{"compound": "FeRuCuAl3", "space_group": "I4/mmm", "method": "DFT (LDA)", "remark": "doubtful: it includes the strain energy of another functional's geometry", "ΔH_mix relative to Fe2CuAl3 (P4/mmm) and Ru2CuAl3 (P4/mmm) [meV/atom]": 19.43}
{"compound": "zirconium carbosulfide MAX phase", "space_group": "P6_3/mmc, hexagonal", "system": "(10-10) in-plane biaxial strain of +3%", "experiment": "unstrained Zr2CS (P63/mmc): volume = 15.12 Å³/atom (diffraction)", "method": "DFT-PBEsol", "cell volume per atom [Å^3/atom]": 15.7}
{"compound": "SbAlSe3", "space_group": "R3m, rhombohedral", "method": "DFT (LDA)", "electron effective mass m* [mₑ]": 0.29}
{"compound": "Ni2GeSb", "space_group": "P-6m2, hexagonal", "method": "DFT (LDA)", "formation energy from the elements [eV per atom]": -0.22}